Computed values

When YB₂C₂ (P4/mbm) is calculated with r2SCAN+rVV10, the calculated density is 4.41 g/cc, the E_hull (compound itself excluded from the hull) is -50 meV atom⁻¹, the cohesive energy Ec is 7.03 eV atom⁻¹ and the DOS at the Fermi level is 0.18 per eV per atom.
We ran r²SCAN on NaAu₂Al₂ (P4/nmm) and found that its formation enthalpy is -0.41 eV atom⁻¹.
When ScTi₁₅S₃₂ (R-3m) is calculated with r2SCANh, the calculated density is 3.12 g/cc and the E_hull (compound itself excluded from the hull) is 37 meV atom⁻¹.
When a dilute solid solution of nickel in Zr₂TaC₂ (C2/c) is calculated with r²SCAN, the solution energy of Ni is 1.88 eV, the nickel solution energy E_sol at saturation is 2.57 eV and the ΔV per Ni atom is 8.4 Å³.
We ran r²SCAN on the (100) surface of BiNiSe (P2₁3) (remark: on (100), O next to Ni, H to Se) and found that its ΔE‡_diss(H₂O*, r²SCAN) is 1.38 eV, its energy barrier for dissociating gaseous H₂O on the surface (r²SCAN) is 1.05 eV, its r2SCAN dissociative adsorption energy of H₂O (adjacent fragments) is 0.97 eV and its H₂O dissociation TS energy (r2SCAN) is 1.046 eV.
We ran band alignment (HSE06, as a correction to r2SCAN) on the (100) surface of HfSnO₄ (Cmmm) and found that its E_CBM − E_CBM(InP) at the HSE06 level is -0.32 eV, its HSE06 valence band offset (hole barrier) from InP is 3.08 eV and its HSE06 barrier min(Φe, Φh) for injection from InP at the most stable surface is -0.32 eV.
We ran r²SCAN on the (011) surface of K₂B₄O₅(OH)₄·H₂O (P-1) and found that its surface formation energy is 0.25 J/m².
When Ge₆SiO₈ (F-43m) is calculated with r2SCAN+rVV10, the G is 25 GPa and the Young's modulus of elasticity is 63 GPa.
We ran r²SCAN on BaNdCo₂O₅ (Pmmm) and found that its cell volume per atom is 13.1 Å³ per atom. When it is measured, the volume is 13.04 Å³/atom (diffraction).
When Y₂₇GeN₂₆ (Fm-3m) is calculated with r2SCANh, the calculated density is 5.83 g/cc and the E_hull (compound itself excluded from the hull) is 82 meV atom⁻¹.
When Mg7Hg8ZnO16 (C2/m) is calculated with r2SCANh, the calculated density is 8.21 g/cc and the E_hull (compound itself excluded from the hull) is 15 meV atom⁻¹.
We ran HSE06 on Bi24V2O41 (P222) and found that its computed band-gap energy is 2.93 eV.
When an interstitial Co atom in MgZn₂S₃ (Cmc2₁) is calculated with the study of a defect in DD-RSH-CAM (with r2SCAN's lattice and size correction), the EC − ED (DD-RSH-CAM) is 0.23 eV and the DD-RSH-CAM depth of the defect's deepest level from the nearer band edge is 1.80 eV.
We ran r²SCAN on Ca₂NiPtP₂ (Pmc2₁) and found that its G is 53 GPa and its Young's modulus of elasticity is 135 GPa.
When the (101) surface of Y₂Zr₃Si₄ (P4₁2₁2) is calculated with r2SCAN+rVV10, the surface formation energy is 1.91 J/m².
When CdIn₂SnAs₄ (I-4) is calculated with r2SCAN+rVV10, the formation enthalpy is -0.26 eV atom⁻¹.